First-principles data

With r2SCAN, we obtain for tetragonal BaCoNiAs$_{2}$ [#119] a max. atomic-sphere spin moment m$_{s}$ of 1.58 μ_B.

Calculations on orthorhombic Cs$_{2}$Mn$_{3}$Se$_{4}$ [#72] with r2SCAN+rVV10 yield a max. atomic-sphere spin moment m$_{s}$ of 4.22 μ_B and a stabilization energy of the best altermagnetic state over the best competing magnetic state of -123 meV per magnetic atom.

With r2SCAN, we obtain for triclinic Sr$_{2}$Ru$_{7}$O$_{18}$ [#2] a max. atomic-sphere spin moment m$_{s}$ of 1.25 μ_B.

Calculations on monoclinic Y$_{2}$Si [#12] with r2SCAN yield a max. atomic-sphere spin moment m$_{s}$ of 0.16 μ_B.

Calculations on tetragonal CaTiSb [#129] with r2SCAN yield a max. atomic-sphere spin moment m$_{s}$ of 1.11 μ_B.

Calculations on tetragonal PuOI [#129] with r2SCAN+rVV10 yield a max. atomic-sphere spin moment m$_{s}$ of 4.37 μ_B.

Calculations on Y2MgRhO6 [R3] with r2SCAN yield a max. atomic-sphere spin moment m$_{s}$ of 0.53 μ_B.

With r2SCAN, we obtain for tetragonal GdSeF [#129] a max. atomic-sphere spin moment m$_{s}$ of 6.93 μ_B.

With r2SCAN, we obtain for hexagonal BaFe$_{3}$Ge$_{2}$ [#194] a max. atomic-sphere spin moment m$_{s}$ of 2.84 μ_B, an avg. spin splitting (VBM − 1 eV to VBM) of 0.011 eV, an avg. spin splitting (CBM to CBM + 1 eV) of 0.034 eV, a max. current spin polarization P$_{max}$ of 0.0 % and a stabilization energy of the best altermagnetic state over the best competing magnetic state of 5.2 meV per magnetic atom.

With r2SCAN, we obtain for Ba2BiPdO6 [C2/m] a max. atomic-sphere spin moment m$_{s}$ of 0.41 μ_B.

Calculations on monoclinic Cs$_{2}$MnNp$_{2}$S$_{6}$ [#12] with r2SCAN+rVV10 yield a max. atomic-sphere spin moment m$_{s}$ of 4.40 μ_B.

With r2SCAN, we obtain for orthorhombic LaMnSi$_{2}$ [#62] a max. atomic-sphere spin moment m$_{s}$ of 3.39 μ_B, an avg. spin splitting (VBM − 1 eV to VBM) of 0.044 eV, an avg. spin splitting (CBM to CBM + 1 eV) of 0.052 eV, a max. current spin polarization P$_{max}$ of 6 % and a stabilization energy of the best altermagnetic state over the best competing magnetic state of 27 meV per magnetic atom. When LaMnSi2 (Cmcm) is measured, the ordered moment is 2.07 μB (for Mn, 2 K, neutron powder diffraction).